Calculated properties

CoAl4 (space group R-3m) | EAM (force field) (remark: doubtful: it relaxed to a cell whose proportions differ from the given one's by over 8%) | average volume per atom: 15.5 Å^3/atom
zinc-blende CdS (space group F-43m) | DFT (PBE) | average volume per atom: 26.0 Å^3/atom [experiment: volume 24.81 Å³/atom (diffraction)]